DFT results

evGW0@r2SCAN run on YIn3GaN5 (R3m) finished: calculated minimum direct band gap = 0.802 eV
GLLB-SC run on N4 Zr3 (C2/m) finished: calculated minimum direct band gap = 2.119 eV; vs experiment: N4 Zr3 (cubic Th3P4 type, I-43d): band gap 1.6 eV (direct; spectroscopy combined with theory, soft X-ray spectroscopy)
evGW@r2SCAN run on ordered Hf0.75Ti0.25O2 (C2/m) finished: calculated minimum direct band gap = 5.319 eV
M06 run on ordered Ga0.4Al0.6P0.2Sb0.8 (R3m), shear strain of +4.5% between the [0001] and [11-20] directions finished: calculated minimum direct band gap = 1.105 eV
HISS+SOC run on ZnZrPbO5 (P-1) finished: calculated minimum direct band gap = 3.545 eV
TASK run on Al2 Mg1 Se4 (I-42m) finished: calculated minimum direct band gap = 3.994 eV
TASK run on Rb2HgGeSe4 (I-42m), -0.5% biaxial strain in the (100) plane finished: calculated minimum direct band gap = 2.612 eV
RS-DDH run on ordered Cd0.5Zn0.5SiSb0.5P1.5 (P1), external pressure of 4 GPa finished: calculated minimum direct band gap = 1.422 eV
r2SCAN+D3(BJ) run on F (P2_1/c) (remark: doubtful: it relaxed to a cell whose proportions differ from the given one's by over 8%) finished: calculated minimum direct band gap = 3.390 eV
DD-PBE0 run on Al1 B4 N5 (R3m) finished: calculated minimum direct band gap = 5.909 eV
DD-r2SCANH run on PbB2SiO6 (R-3), on the lattice of PbB2GeO6 finished: calculated minimum direct band gap = 7.224 eV
TM run on ordered Mg0.75Zn0.25Te (P-43m) finished: calculated minimum direct band gap = 2.190 eV
LDA run on Al1 Ga2 Te3 (C2/m), -2.4% axial strain in the [010] direction finished: calculated minimum direct band gap = 1.354 eV
DSH run on TeCl3 (Cm), at 6 GPa finished: calculated minimum direct band gap = 4.346 eV
PBEsol run on ZnHfN2 (R-3m) finished: calculated minimum direct band gap = 2.578 eV
PBEsol run on wurtzite Si0.5Ge0.5 (P6_3mc), -1.2% equibiaxial strain in (0001) finished: calculated minimum direct band gap = 0.614 eV
DD-RSH-CAM run on Hf2 Pt1 S5 Se1 (P3m1) finished: calculated minimum direct band gap = 2.116 eV
HSE06 run on Ca4ZnO5 (I4) finished: calculated minimum direct band gap = 4.908 eV
B3PW91 run on rock-salt BaTe (Fm-3m), at 0.5 GPa finished: calculated minimum direct band gap = 2.972 eV
DD-RSH-CAM run on Al1 In1 Mg1 Se4 (I-4), +1.5% equibiaxial strain in (110) finished: calculated minimum direct band gap = 3.275 eV
HSE03 run on PdTl2F6 (Fm-3m), -2.25% uniaxial strain along [110] finished: calculated minimum direct band gap = 2.682 eV
HSE06 run on ordered Sc0.75Al0.25N (Cmmm), -0.5% equibiaxial strain in (001) finished: calculated minimum direct band gap = 1.279 eV
HSE06 run on Ag3 Nb1 S3 Se1 (R3m), lattice parameters set to Ag3VS3Se values finished: calculated minimum direct band gap = 2.901 eV
r2SCAN run on HfTi2GeO8 (Immm) finished: calculated minimum direct band gap = 2.262 eV
OFR2 run on Cs1 F6 Rb1 Se1 (P3m1) finished: calculated minimum direct band gap = 4.412 eV
optB86b-vdW run on double perovskite LiLa2NbO6, shear strain of +4.5% between the [001] and [010] directions finished: calculated minimum direct band gap = 3.599 eV
HSE06 run on GaAl3N4 (R3m) finished: calculated minimum direct band gap = 4.479 eV; vs experiment: GaAl3N4 (alloy, P63mc): band gap 5.2 eV (film, doped, 295 K, photoluminescence)
DD-r2SCANH run on As1 Li1 Sr1 (P4/nmm), lattice parameters set to LiSrP values finished: calculated minimum direct band gap = 1.414 eV
evGW0@r2SCAN run on Li2CaI4 (C2/m) finished: calculated minimum direct band gap = 6.723 eV
r2SCAN run on TiSi3O8 (P2/m) finished: calculated minimum direct band gap = 1.589 eV
r2SCAN run on Cd1 Pb2 Se5 Zn2 (R3m) finished: calculated minimum direct band gap = 1.490 eV
HSE06 run on ordered In0.5Ga0.25Al0.25N (P-42m), (001)-plane biaxial strain: -3%, cell clamped out of plane finished: calculated minimum direct band gap = 2.169 eV